## intermetallic Pt6ZnSn [P4/mmm]
r2SCAN meta-GGA results
volume: 16 Å³ per atom

## Rb2TlTaS4 (rubidium thallium tantalum sulfide) [I-4]
r2SCAN+rVV10 results
volume: 33 Å³ per atom

## intermetallic ZrCoSn [Pnma]
r2SCAN meta-GGA results
volume: 18 Å³ per atom
observed: ZrCoSn (P-62m): volume = 17.48 Å³/atom (diffraction)

## LaAu3F12 [R-3c]
r2SCAN meta-GGA results
volume: 17 Å³ per atom
observed: volume = 16.44 Å³/atom (diffraction)

## intermetallic CoNi4Pt7 [P-1]
r2SCAN meta-GGA results
volume: 14 Å³ per atom

## AgTeAt [C2/m]
r2SCAN+rVV10 results
volume: 33 Å³ per atom

## intermetallic MgAg4 [Immm]
r2SCAN meta-GGA results
volume: 18 Å³ per atom

## HoMg2 [P63/mmc]
r2SCAN meta-GGA results
volume: 26 Å³ per atom